Simulation summary

Compound; Symmetry; Case; Functional; Remark; Result; observed
hexagonal Cu3Mo2Ni3; P-6m2; -; EAM (force field); -; average volume per atom 12.3 Å³/atom; -
CuHgF5; C2/m; -; HSE06 hybrid DFT; -; maximum local spin moment 1.242 μB; -
ζ-Mn2N; -; -; HSE06 hybrid DFT; doubtful: it relaxed to a cell whose proportions differ from the given one's by over 8%; average volume per atom 13.5 Å³/atom; -
MnNi5Cu2; I4/mmm; at 12 GPa; DFT (PBEsol); -; calculated VBM–CBM gap 0.00 eV; -
Ni3Pt4Cu; P4/mmm; at 10 GPa; DFT (PBEsol); -; volume change -3.662 %; -
triclinic C20H17ClN2O4; P1; -; PBEsol0; -; calculated VBM–CBM gap 4.93 eV; -
orthorhombic InTe2Y; Cccm; -; MACE-MPA-0 (machine-learned potential); -; lowest q = 0 optical phonon frequency ν_opt (minus sign if imaginary) -27.87 cm-1; -
monoclinic C3Ge4Si6Sn; Cm; +0.75% axial strain in the [100] direction; r2SCAN meta-GGA; -; electronic DOS in a window of about ±0.4 eV centered on the Fermi energy 0.162 states/eV per atom; -
monoclinic AsITe; P2_1/m; (100) plane strained biaxially by +1.2%; HSE06+D3; -; average electron effective mass 0.27 m₀; -
cubic Co8Ga4NbTa3; Pm-3m; spin-unpolarized; DFT (PBEsol); -; "a-axis lattice constant 5.859 Å; crystal density 11.44 g/cm³; average nearest-neighbor distance ⟨dNN⟩ 2.536 Å"; -
antiperovskite GeOSr3; Pnma; at 4 GPa; r2SCAN meta-GGA; -; average volume per atom 24.2 Å³/atom; GeOSr3 (Pnma) at ambient pressure: volume 25.73 Å³/atom (diffraction)
trigonal Cu2KNaSeTe; P-3m1; strained +1.8% in shear between [11-20] and [1-100]; PET-MAD-S 1.6 (machine-learned potential); -; "strain-induced change in total energy 0.808 meV per atom; τ 0.592 GPa"; -
Ge2SSeTe2; P2; -; B1WC; -; "calculated minimum direct band gap 1.127 eV; median photon energy of the optical transitions 4.467 eV"; -
tetragonal Au3Sc2Y; P4/mmm; -; WC; -; electronic DOS in a window of about ±0.2 eV centered on the Fermi energy 0.742 states/eV per atom; -
tetragonal Cu4Mg3Sn; I4/mmm; -; r2SCAN meta-GGA; -; "crystal density 5.985 g/cm³; average nearest-neighbor distance ⟨dNN⟩ 2.705 Å; mean Sn-site bond distance (CN = 8) 2.745 Å"; -
rhombohedral Cd5Mg2Te7; R3m; -0.8% axial strain in the [0001] direction; r2SCAN meta-GGA; -; average electron effective mass 0.12 m₀; -
tetragonal Al4Co5Ru; P4/mmm; at 5 GPa; r2SCAN meta-GGA; -; "electronic DOS in a window of about ±0.2 eV centered on the Fermi energy 0.430 states/eV per atom; near-EF spin polarization 2.78 %; maximum local spin moment 1.392 μB"; -
orthorhombic AgCu3Ru2; Amm2; +3% axial strain in the [001] direction; HISS; -; average volume per atom 13.7 Å³/atom; -
SrBiCuS2Se; Cmcm; -; r2SCAN meta-GGA; doubtful; direction-averaged hole mass mh (harmonic mean) 1.925 m₀; -
monoclinic Cd2In3MgSc6; C2/m; -; r²SCAN+SOC; -; formation energy per atom -0.43 eV/atom; -
orthorhombic CdMgTe4Zn2; Amm2; -; EV93; -; average electron effective mass 0.14 m₀; -
Heusler AlFe2V; -; +1% (001) biaxial strain, out-of-plane dimension fixed; DFT-LDA; -; "electronic DOS in a window of about ±0.2 eV centered on the Fermi energy 0.122 states/eV per atom; strain-induced change in total energy 4.093 meV per atom; ⟨σ∥⟩ (tension positive) 5.889 GPa"; -
rhombohedral B4CCl6O; R3m; -; HSE06 hybrid DFT; -; calculated minimum direct band gap 5.378 eV; -
Ba2InGaO5; Cm; +0.5% biaxial strain in the (001) plane; mBJ; -; calculated VBM–CBM gap 3.74 eV; -